Simulation summary

When CsMgI3 (P63/mmc) is measured, the band gap is 4.8 eV (CsNiCl3 type, approximate value). At the HSE06 level, cesium magnesium iodide (space group P6₃/mmc, #194) shows a calculated bandgap of 4.05 eV.

At the HSE06 level, zinc titanium nitride (space group P3m1, #156) shows a calculated bandgap of 2.15 eV.

In experiments on CsTaN2 (Fd-3m), the band gap is 2.2 eV (powder, diffuse reflectance). At the HSE06 level, CsTaN2 (space group I-42d) shows a calculated bandgap of 3.24 eV.

According to HSE06, Ag3SF (space group R3) has a calculated bandgap of 1.49 eV.

At the HSE06 level, Pt15Sc16WO56 (space group R-3m) shows a calculated bandgap of 0.85 eV.

According to HSE06, Pb₃B₂O₆ (space group C2/m, #12) has a calculated bandgap of 3.75 eV.

At the HSE06 level, Zr₇CrO₁₆ (space group P1, #1) shows a calculated bandgap of 2.81 eV.

According to r2SCAN, SnGa₃Co₄ (space group R-3m, #166) has a calculated bandgap of 0.00 eV.

Experimentally, PbBiO2Cl (Cmcm) has an optical gap of 2.45 eV (at an unstated temperature, by diffuse reflectance, on a powder). At the DD-r2SCANH with spin-orbit coupling level, PbBiO2Cl (space group Cmcm) shows a calculated bandgap of 3.44 eV.

According to HSE06, HgCdTeSe (space group I212121) has a calculated bandgap of 0.64 eV.

At the HSE06 level, WGa₇Cu₈O₁₆ (space group P1, #1) shows a calculated bandgap of 0.00 eV.

At the HSEsol level, In₈ScY₇Te₁₆ (space group R-3m, #166) shows a calculated bandgap of 0.00 eV.

At the HSE06 level, Ga₂₀Ag₃LiS₃₂ (space group I-42m, #121) shows a calculated bandgap of 2.40 eV.

At the HSE06 level, BiI3-type vanadium(III) bromide shows a calculated bandgap of 2.48 eV.

According to evGW0, SrGa4O7 (space group C2/c) has a calculated bandgap of 5.52 eV.

In the lab, IrNb (phase not stated) shows a band gap of 0 eV (a metal, no gap). According to r2SCAN, IrNb (space group Pmma, #51) has a calculated bandgap of 0.00 eV.

When Nb0.875Ti0.125 (alloy, Im-3m) is measured, the band gap is 0 eV (a metal, no gap). According to r2SCAN, Nb₇Ti (space group Im-3m, #229) has a calculated bandgap of 0.00 eV.

According to r2SCAN+D4, Y₃C (space group Immm, #71) has a calculated bandgap of 0.00 eV.

At the G0W0 with spin-orbit coupling level, ZnSiAsP (space group Cc, #9) shows a calculated bandgap of 1.95 eV.

At the r2SCAN+rVV10 level, NiZn₃Cd₁₂Te₁₆ (space group Fmm2, #42) shows a calculated bandgap of 0.48 eV.

At the HSE06 level, SrRb₄Cl₆ (space group R-3c, #167) shows a calculated bandgap of 6.40 eV.

According to r2SCAN, Ru₄Sr₃O₁₂ (space group I4/mmm, #139) has a calculated bandgap of 0.00 eV.

At the HSE06 level, IrSbS (space group Pca2₁, #29) shows a calculated bandgap of 1.76 eV.

At the HSE06 level, Ag2Hg2Te3O12 (space group P21/c) shows a calculated bandgap of 1.85 eV.

According to HSE06 with spin-orbit coupling, Tl3NbTe4 (space group I-43m) has a calculated bandgap of 1.55 eV.

At the HSE06 level, ThCu₂Cs₂S₄ (space group C2/m, #12) shows a calculated bandgap of 1.98 eV.

Experimentally, Ga4CdSb4Te (alloy, F-43m) has a band gap of 0.8 eV (300 K, handbook value). According to r2SCAN, Ga₄CdSb₄Te (space group R3m, #160) has a calculated bandgap of 0.32 eV.

At the HSE06 level, Al2GeSe (space group P-4m2) shows a calculated bandgap of 1.18 eV.

According to HSEsol, SnAg₁₆Ca₇Te₁₆ (space group P-3m1, #164) has a calculated bandgap of 1.65 eV.

At the G0W0 with spin-orbit coupling level, InZnAgTe₃ (space group C222₁, #20) shows a calculated bandgap of 1.16 eV.

At the DD-r2SCANH with spin-orbit coupling level, yttrium orthoaluminate (space group Pnma, #62) shows a calculated bandgap of 8.64 eV.

At the HSE06+D3 level, As₂Te₂S (space group R-3m, #166) shows a calculated bandgap of 0.84 eV.